Formula  Space group  Case  experimental value  Functional  V/N [Å³/atom]
KCaTa2O6  Cmmm  -  -  GAM  13.0
HgZnSe2  Ima2, No. 46  -  -  hybrid DFT (HSE06)  26.2
Li4Sr4Bi3Sb  I4mm, No. 107  +1.5% uniaxial strain along [100]  -  hybrid DFT (HSE06)  29.1
ZrTeFI  R3m  R3m order with 55% unlike pairs  -  PET-MAD-S 1.6+D3(BJ) (machine-learned potential)  25.0
Fe2CoGe  F-43m, No. 216  +2% uniaxial strain along [001]  -  PET-OMat-S (machine-learned potential)  11.7
kesterite-type copper zinc tin sulphide  -  at 16 GPa  Cu2ZnSnS4 (I-4) at ambient pressure: volume 20.02 Å³/atom (293 K, diffraction)  DFT-PBEsol  16.9
Y3Tl  Pm-3m, No. 221  -  -  HISS  29.4
Mo3Se4Te2  P3m1  at 1 GPa  -  HSE06+D3  21.7
Sr4Sc2C  I41/amd  -  -  DFT-PBEsol  34.5
ZnGa2SnO6  R3, No. 146  +3% uniaxial strain along [11-20]  -  PET-MAD-S 1.6 (machine-learned potential)  10.6
Mg2Pb3Se3S2  Imm2  +1.5% uniaxial strain along [100]  -  DFT-PBEsol  24.5
AlB4N5  I-4, No. 82  +1.5% uniaxial strain along [001]  -  GFN1-xTB (tight binding)  6.9
Zr4CrN5  R-3m  +3.6% uniaxial strain along [0001]  -  DFT-PBEsol  11.3
CoPdNi2Si4  Pm, No. 6  -3% biaxial strain in the (001) plane  -  MS-B86bl  12.1
HfIrSi5  P4/mmm  -  -  hybrid DFT (HSE06)  15.5
Y2Ru3RhB4C2  C222  -  -  MACE-MPA-0 (machine-learned potential)  12.3